1. MoRh (#65), fixed MoAg cell: DFT-PBEsol average nearest-neighbour interatomic distance 2.632 Å, average nearest-neighbor distance at the 14-coordinate Rh site 2.931 Å
2. sodium sulphide (#62): DFT (LDA) cell volume per atom 20.1 A^3/atom [measured: Na2S (Fm-3m): volume 23.39 Å³/atom (diffraction)]
3. DyFe6Ge6 (Cmcm): DFT-PBE cell volume per atom 14.2 A^3/atom
4. Co2GeSi (#4), uniaxial strain ∥ [001]: -1.2%: DFT-r2SCAN cell volume per atom 11.2 A^3/atom
5. Mg2SnSiN4 (#82): mBJ effective mass of electrons 0.33 m_e
6. Al2Se2ClBr (Pmm2), +2.4% biaxial strain in the (001) plane: PBE+D3(BJ) (remark: without LO-TO splitting) highest-frequency Γ mode without LO–TO splitting 372 cm⁻¹
7. Zr4S5Se3, freestanding sheet, under an in-plane biaxial strain of +0.8%: DFT-r2SCAN conduction band minimum below the vacuum level 5.22 eV
8. LiTiO3 (P4mm): MACE-MPA-0 (machine-learned potential) formation energy from the elements -2.40 eV per atom
9. LaPt2Si2 (#139): DFT-PBEsol average DOS within approximately ±0.2 eV of the Fermi level 0.608 states/eV per atom
10. InAlSb2 (#115): DFT (LDA) cell volume per atom 30.9 A^3/atom
11. FeNbS4 (#187), antiferromagnetic order between adjacent (0001) planes: PBE+D3(BJ) average DOS within approximately ±0.4 eV of the Fermi level 0.602 states/eV per atom, largest atomic spin magnetic moment 1.560 μ_B, relative energy vs. the run started from ferromagnetic order 7.00 meV per Fe atom
12. 1T-hafnium diselenide (#164), +1.5% (0001) biaxial strain: r2SCAN+rVV10 (remark: without LO-TO splitting) highest-frequency Γ mode without LO–TO splitting 214 cm⁻¹